Simulation summary

In the lab, MgO (Fm-3m) at ambient pressure shows a volume of 9.34 Å³/atom (diffraction). SevenNet-0 (machine-learned potential) predicts that h-BN-type MgO (P = 16 GPa) has a V/N of 10.3 Å³/atom.

GGA-PBEsol predicts that Al2PAs (P3m1) has a wavenumber of the lowest-lying optical phonon at the Brillouin zone centre (negative if imaginary) of 82.63 1/cm and a mean high-frequency relative permittivity of 8.956.

Measurements on unstrained Ta2O5 (Pmmm) find a volume of 12.73 Å³/atom (diffraction). PET-OMat-S (machine-learned potential) gives Ta2O5 (Pmm2) (uniaxial [001] strain of +1%) a V/N of 12.8 Å³/atom.

When unstrained Se (P3121) is measured, the volume is 27.26 Å³/atom (diffraction). PBE+D3(BJ) predicts that Se (P3_121) (biaxially strained by +1.2% in the (0001) plane) has a V/N of 24.6 Å³/atom.

r²SCAN gives HfZrN (Pm) (biaxially strained by -0.75% in the (001) plane) a V/N of 15.6 Å³/atom.

When unstrained MnFeCoNi (fcc, Fm-3m) is measured, the saturation moment per atom is 0.19 μB (as-cast, not at 0 K). GGA-PBE predicts that MnFeCoNi (Amm2) (on the lattice of MnFeCoPd) has a net magnetization of 2.27 μB per atom.

DFT-LDA gives Ni6GaBi (Pmm2) (biaxially strained by +1.5% in the (010) plane) (remark: doubtful) a near-Fermi-level density of states (DOS, window half-width ≈ 0.2 eV) of 0.852 states/eV per atom.

PET-MAD-S 1.6+D3(BJ) (machine-learned potential) predicts that ZrPtSi (F-43m) (remark: without LO-TO splitting) has a highest-frequency Γ mode without LO–TO splitting of 280 1/cm.